We ran optB86b-vdW on PdZn2Al (P63/mmc) and found that its DOS within ~0.2 eV of E_F is 0.234 states/eV per atom.
We ran GW (G₀W₀@HSE06) on ordered Si0.2Ge0.8 (R-3m) (4.5 GPa) and found that its computed VBM–CBM gap is 0.93 eV. In experiments on Si0.2Ge0.8 (alloy, Fd-3m) at ambient pressure, the band gap is 0.86 eV (single crystal).
When RhCu7 (Fm-3m) ((001) biaxial strain, ε = +2%) is calculated with GFN1-xTB (tight binding), the E_strained − E_unstrained is 2.130 meV per atom and the average in-plane stress (σ_xx + σ_yy)/2 (tensile > 0) is 1.202 GPa.
When Fe3Ge (Pm-3m) (+3% biaxial strain in the (001) plane) is calculated with r2SCAN+SOC, the magnetic moment per atom is 1.96 Bohr magnetons per atom. As measured, unstrained Fe3Ge (cubic, Pm-3m) has a saturation moment per atom of 1.65 μB.
When HfZrB (P21/m) (P21/m ordered phase, 54% dissimilar pairs) is calculated with optB88-vdW, the DOS within ~0.4 eV of E_F is 0.644 states/eV per atom.
We ran r2SCAN meta-GGA on Mg2PN3 (Cmc21) (+1.2% uniaxial strain parallel to [010]) and found that its volume per atom is 10.8 Å³ per atom. Experimentally, unstrained Mg2PN3 (Cmc21) has a volume of 10.87 Å³/atom (diffraction).
When La4Y3AlO12 (P-1) ((100) biaxial strain, ε = +2.4%) is calculated with evGW@r2SCAN, the computed VBM–CBM gap is 7.64 eV.
We ran MACE-MPA-0 (machine-learned potential) on Pt2Ti3Al5 (P4/mmm) and found that its second-order elastic constant C44 is 97.38 GPa, its ν_H is 0.307, its longitudinal sound velocity v_l (polycrystalline) is 5.743 km/s, its transverse acoustic velocity v_T in polycrystalline form is 3.032 km/s and its elastic Debye temperature θ_D is 404.9 K.